Computed values

Compound & Symmetry & experiment & Functional & Mean atomic volume [A^3/atom] \\
\hline
stetindite (CeSiO$_{4}$) & - & volume = 12.49 Å³/atom (diffraction) & PBEsol & 12.6 \\
SrAuZnSi2 & I-4m2 & - & PBEsol & 18.8 \\
ScZr2Ni2 & P4/mbm & - & PBEsol & 17.2 \\
Cs3AuO & P63/mmc & volume = 37.49 Å³/atom (diffraction) & r2SCAN & 38.0 \\